DFT results

Formula  Symmetry  Case  Method  Remark  Result  observed
Mo2RuSe4  P-1  Nb substituting for Mo (site 1 of 2), 1 in 8  HSE  -  calculated largest spacing between adjacent energy levels near the Fermi level 0.899 eV; calculated gap between the highest occupied and lowest unoccupied levels 0.000 eV  undoped Mo2RuSe4 (Chevrel phase, R-3): band gap = 1.3 eV
HgBa2Sb2  Cmc21  Hg_Ba^{×} (7-fold site), 30-atom cell  r2SCANh  -  calculated largest spacing between adjacent energy levels near the Fermi level 0.635 eV; calculated gap between the highest occupied and lowest unoccupied levels 0.635 eV  -
BiSnSbTe4  -  Sn_Sb^{×} in a sheet, 28-atom cell  HISS  -  calculated largest spacing between adjacent energy levels near the Fermi level 0.774 eV; total spin moment per cell 1 μB; maximum spin magnetic moment on a single atom 0.103 μB  -
ordered PbS0.75Se0.25  Pmmm  As_Se, 1 in 4  HSE  -  calculated largest spacing between adjacent energy levels near the Fermi level 0.530 eV; calculated gap between the highest occupied and lowest unoccupied levels 0.000 eV  -
chalcopyrite cadmium tin phosphide  -  Ag_Cd, 1 in 8  GGA-PBEsol  -  calculated largest spacing between adjacent energy levels near the Fermi level 0.313 eV; calculated gap between the highest occupied and lowest unoccupied levels 0.000 eV  undoped CdSnP2 (I-42d): band gap = 1.17 eV
ordered CdSe0.5Te0.5  Pmc21  S_Se, 1 in 8  HISS  -  calculated largest spacing between adjacent energy levels near the Fermi level 1.787 eV; calculated gap between the highest occupied and lowest unoccupied levels 1.787 eV  -
RuSe2 (ruthenium diselenide)  C2/m  -  AK13  -  calculated largest spacing between adjacent energy levels near the Fermi level 0.326 eV; calculated gap between the highest occupied and lowest unoccupied levels 0.326 eV  RuSe2 (Pa-3): optical gap = 1.0 eV (298 K)
KNbO3  Amm2  Rb substituting for K, 1 in 6  r²SCAN  -  calculated largest spacing between adjacent energy levels near the Fermi level 2.541 eV; calculated gap between the highest occupied and lowest unoccupied levels 2.541 eV  -
VMgI4  -  Vac_I^{×} (next to 1 Mg and 2 V) in a sheet, 36-atom cell  HSE  -  calculated largest spacing between adjacent energy levels near the Fermi level 1.691 eV; calculated gap between the highest occupied and lowest unoccupied levels 1.570 eV; total spin moment per cell 19 μB; maximum spin magnetic moment on a single atom 2.996 μB  -
ordered Ga0.5Al0.5Te0.375Se0.625  P3m1  V_Te^{×} (site 1 of 3), 48-atom cell  HSE06+D3(BJ)  -  calculated largest spacing between adjacent energy levels near the Fermi level 1.116 eV; calculated gap between the highest occupied and lowest unoccupied levels 1.116 eV  -
ordered HgSe0.5Te0.5  R3m  -  LC-ωPBE  -  calculated largest spacing between adjacent energy levels near the Fermi level 3.608 eV; calculated gap between the highest occupied and lowest unoccupied levels 3.608 eV  -
GaAl2P3  P3m1  neutral Al-on-P antisite (site 2 of 6), 48-atom cell  HSE  doubtful  calculated largest spacing between adjacent energy levels near the Fermi level 0.600 eV; total spin moment per cell 0.500 μB; maximum spin magnetic moment on a single atom 0.050 μB  -
Al3LuC3  P63/mmc  Zn_Al (4-fold site), 4.17% Zn  r2SCAN+SOC  doubtful: the cells may differ in a second way, such as a distortion that only some of them made, so their differences needn't come from the stated change  calculated largest spacing between adjacent energy levels near the Fermi level 0.537 eV  -
LaScO3  P21/m  neutral La vacancy, 30-atom cell  HSE  -  calculated largest spacing between adjacent energy levels near the Fermi level 2.899 eV; calculated gap between the highest occupied and lowest unoccupied levels 1.786 eV; total spin moment per cell 3 μB; maximum spin magnetic moment on a single atom 0.825 μB  undoped LaScO3 (Pnma): band gap = 6.0 eV (onset of optical conductivity)
orthorhombic copper zinc silicon sulfide  -  Hg_Cu, 1 in 8  GGA-PBEsol  -  calculated largest spacing between adjacent energy levels near the Fermi level 0.746 eV; calculated gap between the highest occupied and lowest unoccupied levels 0.000 eV  undoped Cu2ZnSiS4 (orthorhombic, wurtzite-derived, Pmn21): band gap = 3.04 eV
zinc-blende BP  F-43m  -  DD-r2SCANH  -  calculated largest spacing between adjacent energy levels near the Fermi level 1.996 eV; calculated gap between the highest occupied and lowest unoccupied levels 1.996 eV  band gap = 2.0 eV (zinc blende)
FeZn11Mg4Se8Te8  P3m1  -  HSE  doubtful  calculated largest spacing between adjacent energy levels near the Fermi level 1.598 eV  -
orthorhombic bismuth chromite  -  Sb_Bi, 1 in 8  DFT-LDA  not the ground state; doubtful: the cells may differ in a second way, such as a distortion that only some of them made, so their differences needn't come from the stated change  calculated largest spacing between adjacent energy levels near the Fermi level 0.503 eV; calculated gap between the highest occupied and lowest unoccupied levels 0.503 eV  undoped BiCrO3 (C2/c): band gap = 2.7 eV (approximate value)
TaBiCa2O6  R-3  -  r²SCAN  -  calculated largest spacing between adjacent energy levels near the Fermi level 2.738 eV; calculated gap between the highest occupied and lowest unoccupied levels 2.738 eV  -
ZnSnPb4Te6  P1  -  B3PW91  -  calculated largest spacing between adjacent energy levels near the Fermi level 1.179 eV; calculated gap between the highest occupied and lowest unoccupied levels 1.179 eV  -
tetragonal barium titanate  -  Hf_Ti, 1 in 8  HSE  -  calculated largest spacing between adjacent energy levels near the Fermi level 3.481 eV; calculated gap between the highest occupied and lowest unoccupied levels 3.481 eV  undoped BaTiO3 (perovskite, P4mm): band gap = 3.3 eV (approximate)
AlB5N6  P3m1  -  GFN1-xTB (tight binding)  doubtful  calculated largest spacing between adjacent energy levels near the Fermi level 1.397 eV  -
ordered W0.5Mo0.5SSe  Pmn21  vanadium substitutional on tungsten, 1 in 4  HSE  -  calculated largest spacing between adjacent energy levels near the Fermi level 0.845 eV; calculated gap between the highest occupied and lowest unoccupied levels 0.000 eV  W0.5Mo0.5SSe (alloy, P63/mmc): optical gap = 1.74 eV (nanostructure, UV-Vis absorbance)
ordered AlP0.2Sb0.8  Imm2  -  HISS+SOC  -  calculated largest spacing between adjacent energy levels near the Fermi level 1.468 eV; calculated gap between the highest occupied and lowest unoccupied levels 1.468 eV  -
ordered Ga0.5Al0.5P0.75As0.25  Cmm2  P_As^{×}, 32-atom cell  GGA-PBEsol  -  calculated largest spacing between adjacent energy levels near the Fermi level 1.272 eV; calculated gap between the highest occupied and lowest unoccupied levels 1.272 eV  -
GaRuF6  R-3  V_F^{×}, 32-atom cell  HSE  doubtful  calculated largest spacing between adjacent energy levels near the Fermi level 1.373 eV  -
breyite (CaSiO3)  P-1  Pd substituting for Si (site 2 of 3), 1 in 6  M05-2X  -  calculated largest spacing between adjacent energy levels near the Fermi level 6.111 eV; calculated gap between the highest occupied and lowest unoccupied levels 6.111 eV  -
GeTe (germanium telluride)  -  2D sheet  GGA-PBEsol  -  calculated largest spacing between adjacent energy levels near the Fermi level 1.623 eV; calculated gap between the highest occupied and lowest unoccupied levels 1.623 eV  -
VBaKF6  P3m1  -  HSE  doubtful  calculated largest spacing between adjacent energy levels near the Fermi level 3.640 eV  -
TaLaN2O  Pmc21  -  optB86b-vdW  -  calculated largest spacing between adjacent energy levels near the Fermi level 1.297 eV; calculated gap between the highest occupied and lowest unoccupied levels 1.297 eV  TaLaN2O (phase not stated): optical gap = 2.0 eV (powder, diffuse reflectance onset)
MgSeO4 (magnesium selenate)  I-4  S_Se, 1 in 8  r2SCANh  -  calculated largest spacing between adjacent energy levels near the Fermi level 5.905 eV; calculated gap between the highest occupied and lowest unoccupied levels 5.905 eV  -
ordered In0.6Ga0.4P  I-4m2  -  HSE  -  calculated largest spacing between adjacent energy levels near the Fermi level 1.767 eV; calculated gap between the highest occupied and lowest unoccupied levels 1.767 eV  -